Calculated properties

Task: estimate the AM05 result for Al (space group Fm-3m).
Answer: density of states within about 0.2 eV of the Fermi level 0.389 states/eV per atom, mean Fermi velocity 14.81 10⁵ m/s, Drude plasma energy (mean over directions) 12.38 eV and resistivity times mean free path, ρλ (mean over directions) 5.029 10⁻¹⁶ Ω m²
Experiment gives it a plasma energy of 15.3 eV (Drude fit to optical data) and a product of resistivity and mean free path of 7.6 10⁻¹⁶ Ω m² (single crystal, by Fuchs' model, residual resistivity against thickness).

Task: estimate the GGA-PBEsol result for Y$_2$GaP$_3$ (space group P$\bar{6}$m2, #187) (remark: doubtful).
Answer: density of states within about 0.2 eV of the Fermi level 0.298 states/eV per atom

Task: estimate the RPBE result for MoAl4 (space group Immm) (on the lattice of MoGa4) (remark: doubtful).
Answer: density of states within about 0.2 eV of the Fermi level 0.123 states/eV per atom

Task: estimate the GGA-PBE result for Fe$_2$PBi (space group P$\bar{6}$m2, #187) (at 7.5 GPa).
Answer: density of states within about 0.2 eV of the Fermi level 1.025 states/eV per atom, mean Fermi velocity 2.265 10⁵ m/s, spin polarisation near the Fermi level -63.75 % and largest spin moment on one atom 0.983 μB

Q: What does LDA give for LaCoAl$_2$ (space group Cmmm, #65)?
A: The density of states within about 0.2 eV of the Fermi level is 0.966 states/eV per atom.

Task: estimate the GGA-PBEsol result for MoP (space group P$\bar{6}$m2, #187) (-2.4% uniaxial strain along [0001], other dimensions held).
Answer: density of states within about 0.2 eV of the Fermi level 0.385 states/eV per atom, mean Fermi velocity 6.334 10⁵ m/s, energy relative to the unstrained cell 13.98 meV/atom and uniaxial stress, positive in tension -13.35 GPa

Q: What does r²SCAN+rVV10 give for NbReS$_2$Te$_2$ (space group P$\bar{6}$m2, #187) (at 4 GPa)?
A: The density of states within about 0.2 eV of the Fermi level is 0.933 states/eV per atom.

Task: estimate the GGA-PBEsol result for CsCl-type OsSi (+4.5% shear strain between [110] and [001]) (remark: doubtful).
Answer: density of states within about 0.2 eV of the Fermi level 0.128 states/eV per atom and energy relative to the unstrained cell 6.829 meV/atom

Q: What does MS2 give for antifluorite Mg$_2$Sn (space group Fm$\bar{3}$m, #225) (remark: doubtful)?
A: The density of states within about 0.2 eV of the Fermi level is 0.076 states/eV per atom.

Task: estimate the LDA result for PtNi$_3$Si$_4$ (space group Pm, #6).
Answer: density of states within about 0.2 eV of the Fermi level 0.301 states/eV per atom

Q: What does GGA-PBE give for Ge$_3$C (space group P2/m, #10) (+1.2% biaxial strain in the (001) plane)?
A: The density of states within about 0.2 eV of the Fermi level is 0.166 states/eV per atom, the energy relative to the unstrained cell is 2.320 meV/atom and the mean in-plane stress, positive in tension is 1.731 GPa.

Task: estimate the GGA-PBEsol result for RuNiCuAl (space group P4mm) (-1% uniaxial strain along [001]).
Answer: density of states within about 0.2 eV of the Fermi level 0.987 states/eV per atom, mean Fermi velocity 2.592 10⁵ m/s and energy relative to the unstrained cell 0.491 meV/atom

Task: estimate the WC result for CaGa$_2$H$_2$ (space group P$\bar{3}$m1, #164).
Answer: density of states within about 0.2 eV of the Fermi level 0.056 states/eV per atom

Task: estimate the GGA-PBE result for Ge2TiO6 (space group I4/mmm) (on the lattice of Hf2TiO6) (remark: doubtful).
Answer: density of states within about 0.2 eV of the Fermi level 0.103 states/eV per atom

Q: What does GGA-PBE give for Ti$_2$CN (space group Imm2, #44)?
A: The density of states within about 0.2 eV of the Fermi level is 0.661 states/eV per atom and the mean Fermi velocity is 2.556 10⁵ m/s.

Task: estimate the GGA-PBE result for VMoN2 (space group P3m1) (-1.5% biaxial strain in the (0001) plane).
Answer: density of states within about 0.2 eV of the Fermi level 0.380 states/eV per atom

Task: estimate the GGA-PBEsol result for TaNbCN (space group P3m1, #156) (-2.4% biaxial strain in the (0001) plane).
Answer: density of states within about 0.2 eV of the Fermi level 0.343 states/eV per atom, mean Fermi velocity 4.788 10⁵ m/s, energy relative to the unstrained cell 28.92 meV/atom and mean in-plane stress, positive in tension -18.96 GPa

Q: What does GGA-PBEsol give for Au$_3$CuBi$_4$ (space group P2/m, #10) (on the lattice of Au3CuSn4)?
A: The density of states within about 0.2 eV of the Fermi level is 0.372 states/eV per atom.

Q: What does GGA-PBEsol give for La$_2$Ni$_2$In (space group P4/mbm, #127) (+2.25% shear strain between [100] and [001])?
A: The density of states within about 0.2 eV of the Fermi level is 0.654 states/eV per atom, the energy relative to the unstrained cell is 1.398 meV/atom and the shear stress is 0.923 GPa.

Task: estimate the GGA-PBE result for Mg$_4$VN$_4$ (space group P$\bar{4}$3m, #215) (-2.4% biaxial strain in the (001) plane).
Answer: density of states within about 0.2 eV of the Fermi level 0.309 states/eV per atom, spin polarisation near the Fermi level 99.74 % and largest spin moment on one atom 0.789 μB

Q: What does r²SCAN give for La$_6$ZnInC$_2$ (space group P4/mmm, #123)?
A: The density of states within about 0.2 eV of the Fermi level is 0.868 states/eV per atom.

Task: estimate the GGA-PBE result for CrGeTe$_2$ (space group Pnnm, #58).
Answer: density of states within about 0.2 eV of the Fermi level 0.261 states/eV per atom, spin polarisation near the Fermi level 97.91 % and largest spin moment on one atom 3.447 μB

Task: estimate the vdW-DF-cx result for BaCaRuO$_4$ (space group I4mm, #107).
Answer: density of states within about 0.2 eV of the Fermi level 0.518 states/eV per atom

Task: estimate the GGA-PBE result for VNbO$_4$ (space group I$\bar{4}$m2, #119) (-2.25% uniaxial strain along [001]).
Answer: density of states within about 0.2 eV of the Fermi level 0.584 states/eV per atom, spin polarisation near the Fermi level 90.32 %, largest spin moment on one atom 1.693 μB, energy relative to the unstrained cell 2.502 meV/atom and uniaxial stress, positive in tension -2.047 GPa